We ran SevenNet-l3i5 (machine-learned potential) on VWGe$_4$ (space group P4/mmm) and found that its volume is 15.1 Å³/atom.

When NbMo3 (space group Immm) is calculated with MACE-MPA-0 (machine-learned potential), the volume is 16.3 Å³/atom.

When HfTiZnGa (space group I$\bar{4}$m2) is calculated with GGA-PBEsol, the volume is 16.2 Å³/atom.

We ran GGA-PBEsol on MnAg$_4$Au$_4$Cu$_2$ (space group Cm) and found that its volume is 15.7 Å³/atom.

We ran LDA on CsCuAs (space group C2/m) and found that its volume is 28.0 Å³/atom.

We ran r²SCAN+rVV10 on MgRuNiAl (space group F$\bar{4}$3m) and found that its volume is 13.1 Å³/atom.

When Ba$_8$CuGa$_2$ (space group C2/m) is calculated with r²SCAN+SOC, the volume is 42.8 Å³/atom.

We ran GGA-PBEsol on Cd$_4$S$_2$TeSe (space group I$\bar{4}$) and found that its volume is 27.8 Å³/atom.

We ran LDA on ordered In0.5Ga0.5AlBSb3 (space group C2) and found that its volume is 25.3 Å³/atom.

When cubic K$_2$LiAlH$_6$ is calculated with HSE, the volume is 11.8 Å³/atom.

When Cu2SiS3 (space group Fdd2) is calculated with HSE, the volume is 17.8 Å³/atom.

We ran r²SCAN on V$_2$Co$_3$Pt (space group Cmmm) and found that its volume is 11.8 Å³/atom.

We ran SevenNet-0 (machine-learned potential) on Fe6CoNi5Pt2 (space group Amm2) and found that its volume is 11.7 Å³/atom.

When Ir4Mg2CdSi (space group Fmm2) is calculated with GGA-PBEsol, the volume is 14.4 Å³/atom.

Experiment gives K2W2O7 (P21/c) a volume of 14.36 Å³/atom (diffraction). When K2W2O7 (space group P21/c) is calculated with HSE, the volume is 14.8 Å³/atom.

We ran GGA-PBEsol on zirconium disulfide (space group Fd$\bar{3}$m) and found that its volume is 22.8 Å³/atom.

We ran r²SCAN on Pb$_8$Bi$_4$IBr$_3$ (space group R$\bar{3}$m) and found that its volume is 35.7 Å³/atom.

We ran r²SCAN on MgCd$_2$HgTe$_4$ (space group P3m1) and found that its volume is 35.0 Å³/atom.

We ran r²SCAN on Ga$_2$GeTe (space group I$\bar{4}$2d) and found that its volume is 26.5 Å³/atom.

When ordered AlAs$_{0.8}$Sb$_{0.2}$ (space group Imm2) is calculated with MACE-MPA-0 (machine-learned potential), the volume is 24.4 Å³/atom.

When Rb5CuSb2 (space group R-3m) is calculated with optB88-vdW, the volume is 38.9 Å³/atom.

When Co$_4$AsP$_3$S$_4$ (space group Cm) is calculated with PET-OMat-S (machine-learned potential), the volume is 14.0 Å³/atom.

When CaMgNi$_3$O$_8$ (space group Cm) is calculated with r²SCAN, the volume is 10.4 Å³/atom.

When Mg6ZnHg3S2Te8 (space group Cm) is calculated with GGA-PBEsol, the volume is 31.1 Å³/atom.